Computed values

Task: estimate the PBEsol result for Mg5HgSTe2Se3 (Cm, no. 8) (-1.2% isotropic strain within the (100) plane).
Answer: hole mass (harmonic mean over directions) 0.429 m_e, energy relative to the unstrained cell 1.439 meV/atom and mean in-plane stress, positive in tension -0.672 GPa

Task: estimate the PBEsol result for Ga2AlSbAs2 (P3m1, no. 156).
Answer: lowest optical phonon at the zone centre (negative if imaginary) 45.72 cm⁻¹

Task: estimate the r2SCAN result for an isolated sheet of Bi5SbSeTe8 (+2% in-plane biaxial strain).
Answer: hole mass (harmonic mean over directions) 0.704 m_e, energy relative to the unstrained cell 6.008 meV/atom and mean in-plane stress, positive in tension 1.433 N/m

Q: What does PBE give for TaVSe5 (I4mm, no. 107)?
A: The net moment is 0.06 μB/atom.

Task: estimate the LDA result for PbWS2Se2 (Cm, no. 8) (remark: doubtful).
Answer: density of states within about 0.2 eV of the Fermi level 0.279 states/eV per atom

Q: What does HSE06@PBE give for ordered Ge0.5Si0.5O2 (Pmn2_1, no. 31)?
A: The calculated smallest direct gap is 4.853 eV.

Q: What does GFN1-xTB (tight binding) give for Pb4SSe2Te (Cm, no. 8) (-0.75% isotropic strain within the (100) plane)?
A: The volume is 26.1 Å³/atom.

Q: What does SCAN give for TiSi (Cmmm, no. 65)?
A: The density of states within about 0.2 eV of the Fermi level is 0.494 states/eV per atom.

Q: What does revTPSS give for PbTiO3 (Pm-3m, no. 221) (external pressure of 5 GPa)?
A: The shear modulus (Hill average) is 111.1 GPa, the Young's modulus (Hill average) is 283.8 GPa, the elastic constant C11 is 376.8 GPa, the elastic constant C12 is 130.4 GPa and the elastic constant C44 is 103.7 GPa.
Experimentally, PbTiO3 (P4mm) at ambient pressure has a Young's modulus of 81 GPa (298 K). Experimentally, PbTiO3 (cubic paraelectric, Pm-3m) at ambient pressure has a C11 of 234 GPa (783 K) and a C44 of 62 GPa (783 K).

Task: estimate the optB88-vdW result for Mn3Ni3AsP2 (P-62m, no. 189) (remark: not the ground state; doubtful: it includes the strain energy of another functional's geometry).
Answer: energy of formation -0.37 eV/atom

Task: estimate the HSE06 result for Ba2ZrSnO6 (Fm-3m, no. 225) (external pressure of 6 GPa).
Answer: calculated smallest direct gap 6.323 eV
Experimentally, BaZr0.5Sn0.5O3 (alloy, Pm-3m) at ambient pressure has a band gap of 4.2 eV (UV-vis diffuse reflectance at room temperature).

Q: What does PBEsol give for Sr2ZrTiO6 (I4/m)?
A: The density is 5.357 g/cm³, the mean distance to the nearest neighbour is 2.097 Å, the lattice constant a is 5.611 Å, the lattice constant c is 8.078 Å and the mean distance from the Zr site to its 6 nearest neighbours is 2.077 Å.

Q: What does LDA give for delta-TaN?
A: The energy of formation is -1.30 eV/atom.
Measurements on TaN (phase not stated) find a formation enthalpy of -250.8 kJ/mol (298.15 K).

Q: What does GW (G0W0 from PBE) give for GaN (-1.5% isotropic strain within the (0001) plane)?
A: The calculated band gap is 3.01 eV.
In experiments on unstrained GaN (P63mc), the band gap is 3.34 eV.

Q: What does LDA give for Ba2GaSbO6 (P4/mmm, no. 123)?
A: The volume is 13.0 Å³/atom.

Task: estimate the Stillinger-Weber (force field) result for Zn5HgSe2Te4 (P3m1, no. 156).
Answer: shear modulus (Hill average) 23.85 GPa, Young's modulus (Hill average) 63.45 GPa, elastic constant C11 93.74 GPa, elastic constant C12 47.98 GPa, elastic constant C13 43.59 GPa and elastic constant C33 101.9 GPa

Task: estimate the PBE result for PdNi3Ge4 (Pm, no. 6).
Answer: density of states within about 0.2 eV of the Fermi level 0.287 states/eV per atom

Task: estimate the MACE-MPA-0 (machine-learned potential) result for FeCoNi2 (R3m, no. 160).
Answer: volume 11.4 Å³/atom

Task: estimate the PBEsol result for spinel ZnIn2O4.
Answer: energy of formation -1.56 eV/atom

Task: estimate the PBE result for cubic perovskite KNiF3 (under uniaxial strain of -2.4% in the [110] direction).
Answer: volume 13.2 Å³/atom

Q: What does LDA give for In3GaTe2Se2 (P3m1, no. 156) (+0.8% isotropic strain within the (0001) plane)?
A: The volume is 30.4 Å³/atom.

Task: estimate the revPBE result for ordered Sn0.2Si0.8C (R3m, no. 160) (remark: doubtful: it includes the strain energy of another functional's geometry).
Answer: energy of formation 0.07 eV/atom

Task: estimate the rev-vdW-DF2 result for AlBr3 (R-3, no. 148) (in the CrBr3 lattice).
Answer: calculated band gap 3.72 eV

Task: estimate the HSE06 result for CdZnS2 (P3m1).
Answer: calculated band gap 2.31 eV

Task: estimate the RPBE result for ordered Ta0.5Nb0.5Al3 (P4/mmm, no. 123) (-1% isotropic strain within the (001) plane).
Answer: calculated band gap 0.00 eV

Q: What does optB88-vdW give for ordered InTe0.5S0.5 (Ima2, no. 46)?
A: The energy of formation is -0.42 eV/atom.

Task: estimate the PET-OMat-S (machine-learned potential) result for Sc5In2N7 (C2/m, no. 12) (C2/m-type order, 38% pairs of dissimilar atoms).
Answer: volume 11.9 Å³/atom

Q: What does PBEsol give for Fe3In2 (R-3m, no. 166) (+1% isotropic strain within the (0001) plane)?
A: The density of states within about 0.2 eV of the Fermi level is 0.859 states/eV per atom, the spin polarisation near the Fermi level is -49.21 %, the largest spin moment on one atom is 2.055 μB, the energy relative to the unstrained cell is 2.328 meV/atom and the mean in-plane stress, positive in tension is 2.496 GPa.

Q: What does PBEsol give for HfTa3Si4 (Pmmm, no. 47) (external pressure of 10 GPa)?
A: The density of states within about 0.2 eV of the Fermi level is 0.396 states/eV per atom.

Task: estimate the PBEsol result for a sheet of MgCl2.
Answer: energy of formation -1.93 eV/atom

Q: What does PBE give for HfW2TiO8 (Cmm2, no. 35) (+1.5% isotropic strain within the (001) plane)?
A: The lattice constant a is 6.961 Å, the lattice constant b is 6.982 Å, the lattice constant c is 5.842 Å, the density is 8.445 g/cm³, the mean distance to the nearest neighbour is 1.999 Å and the shortest distance from Ti to its first shell of neighbours is 2.014 Å.

Task: estimate the PBEsol result for In2Ga3AlN6 (Cm, no. 8) (-0.75% isotropic strain within the (100) plane).
Answer: energy relative to the unstrained cell 1.659 meV/atom and mean in-plane stress, positive in tension -2.711 GPa